Computed values

TaSeS (space group R3m), sheet, 3 layers
functional: LDA
calculated electronic band gap: 0.00 eV
measured: bulk TaSeS (phase not stated): band gap = 0 eV (a metal, no gap)

zinc-blende gallium arsenide(110) slab, d_slab = 6.0 Å
functional: MACE-MPA-0+D3(BJ) (machine-learned potential)
surface energy γ: 0.83 J m⁻²
measured: surface energy = 0.87 J/m² ((110) face, fracture energy, fracture experiments)

WMoO6 (space group P4/nmm)
functional: HSEsol
calculated largest energy gap near the Fermi level: 1.166 eV
calculated highest occupied to lowest unoccupied eigenvalue gap: 1.166 eV

Al4P3As (space group Amm2), magnesium-on-aluminum substitution (next to 4 P), -1.2% biaxial strain in the (001) plane, 1/16 doping
functional: PET-MAD-S 1.6 (machine-learned potential)
ΔE_sub: 0.68 eV

WC-type chromium monocarbide
functional: PW91
mean density of states in a window of roughly ±0.2 eV centred on E_F: 0.325 states/eV per atom
avg. Fermi velocity v_F: 3.772 10⁵ m/s

α-WB (space group I41/amd), (110) surface, 5.6 Å film
functional: r2SCAN
remark: doubtful: it includes the strain energy of another functional's geometry
surface energy γ: 2.74 J m⁻²

Cd3F2Br4 (space group I4/mmm)
functional: SevenNet-l3i5+D3(BJ) (machine-learned potential)
bulk modulus B: 29 GPa

TiNbAl6 (space group C2/m), neutral vacant aluminum site (next to 8 Al, 1 Nb and 3 Ti), 24-atom supercell, referenced to the pure elements
functional: SCAN
remark: doubtful: it includes the strain energy of another functional's geometry
formation energy E_f: 2.84 eV

In3GaN4 (space group Cm)
functional: r2SCAN
volume per atom: 14.5 A^3/atom

In3P2Sb(100) slab (space group Imm2), d_slab = 8.7 Å
functional: PBEsol
calculated electronic band gap: 1.00 eV

WMoTe4 (space group Pmn2_1), 2D slab, 2-layer slab
functional: r2SCAN+D3(BJ)
mean density of states in a window of roughly ±0.2 eV centred on E_F: 0.157 states/eV per atom

InSe (space group Pnnm), (010) surface, 11.1 Å film
functional: SCAN
remark: doubtful: it includes the strain energy of another functional's geometry
surface energy γ: 0.73 J m⁻²

CoPtAl2(001) slab (space group P2_1), d_slab = 14.2 Å
functional: PBEsol
net magnetization: 0.08 μB per atom

Ni3Fe (space group I4/mmm), copper-on-iron substitution, doped with 20% copper
functional: PBEsol
a: 3.490 Å
lattice parameter c: 6.958 Å
average of the 12 shortest interatomic distances from the doping site: 2.475 Å
per-atom volume change ΔV/V_0: 0.035 %

MnP-type platinum monogermanide (space group Pnma)
functional: r2SCAN
mean density of states in a window of roughly ±0.4 eV centred on E_F: 0.265 states/eV per atom

ZrTiSi2(010) slab (space group Pmn2_1), d_slab = 20.1 Å
functional: PBEsol
avg. NN distance r_NN: 2.509 Å
slab thickness between the outermost nuclei: 18.57 Å
minimum interatomic distance: 2.398 Å

YSc2N3 (space group C2/m), oxygen-on-nitrogen substitution (site 2 of 2), 1 out of 15
functional: r2SCAN
calculated largest energy gap near the Fermi level: 0.524 eV
calculated highest occupied to lowest unoccupied eigenvalue gap: 0.000 eV

GaSc2N3 (space group P-3m1), tin-on-gallium substitution, 1 out of 4
functional: PBE
a: 3.169 Å
lattice parameter c: 7.702 Å
average of the 6 shortest interatomic distances from the doping site: 2.215 Å
per-atom volume change ΔV/V_0: 2.016 %

Sn5CGe4 (space group Imm2)
functional: PBEsol
volume per atom: 25.6 A^3/atom

Si4GeC2Sn (space group Pm)
functional: r2SCAN
calculated electronic band gap: 0.00 eV

hcp magnesium (space group P6_3/mmc)
functional: RPBE
volume per atom: 23.6 A^3/atom
measured: volume = 23.24 Å³/atom (diffraction)

LaY3Se4 (space group Pm-3m), Sr substituting for La, 25% Sr
functional: PBE
mean density of states in a window of roughly ±0.4 eV centred on E_F: 0.523 states/eV per atom

Ti2PtPdSi2 (space group Pmn2_1)
functional: revTPSS
remark: doubtful: it includes the strain energy of another functional's geometry
ΔE_f: -1.00 eV per atom

TaNb3Sb4 (space group Pmm2), neutral Ta vacancy, 32-atom cell, from the pure elements
functional: MACE-MPA-0 (machine-learned potential)
formation energy E_f: -0.18 eV